Within r2SCANh, orthorhombic Y2BaO4 [Pnma] is found to have an average volume per atom of 15.5 Å³/atom. monoclinic RuFeLaSrO6 [Pc] was studied in r2SCAN, where its average volume per atom equals 12.2 Å³/atom. Al2(CN2)3 [R-3c] was studied in HSEsol, where its average volume per atom equals 10.5 Å³/atom. Within r2SCAN, orthorhombic ZnLa4Te3 [Cmmm] is found to have an average volume per atom of 33.6 Å³/atom. orthorhombic In2MgCu2S5 [C2221] was studied in r2SCAN, where its average volume per atom equals 21.5 Å³/atom. Within r2SCAN+rVV10, tetragonal Rh4SrSb2 [I4/mcm] is found to have an average volume per atom of 19.1 Å³/atom. Within r2SCAN, wurtzite GaN [P63mc] is found to have an average volume per atom of 11.4 Å³/atom. In experiments on it, the volume is 11.52 Å³/atom (diffraction). Within r2SCAN, monoclinic Al3Ag7 [C2/m] is found to have an average volume per atom of 16.5 Å³/atom. Within r2SCAN+rVV10, rhombohedral Ni2Sc3 [R-3] is found to have an average volume per atom of 17.8 Å³/atom. orthorhombic Co2N [Pnnm] was studied in r2SCAN, where its average volume per atom equals 9.2 Å³/atom. As measured, it has a volume of 9.52 Å³/atom (diffraction). C49 TiSi2 [Cmcm] was studied in r2SCAN, where its average volume per atom equals 14.2 Å³/atom. When TiSi2 (Fddd) is measured, the volume is 14.14 Å³/atom (diffraction). ZnSiO3 [Pbca] was studied in r2SCANh, where its average volume per atom equals 11.0 Å³/atom. When it is measured, the volume is 10.91 Å³/atom (diffraction). hexagonal Pb3Zr5 [P63/mcm] was studied in r2SCAN, where its average volume per atom equals 23.6 Å³/atom. Experimentally, it has a volume of 23.04 Å³/atom (diffraction). rhombohedral PtZnO3 [R-3] was studied in r2SCAN, where its average volume per atom equals 10.9 Å³/atom. Ga2Te2S [Cc] was studied in r2SCAN+rVV10, where its average volume per atom equals 28.4 Å³/atom. Within r2SCAN+rVV10, orthorhombic WYN2 [Pnma] is found to have an average volume per atom of 11.9 Å³/atom.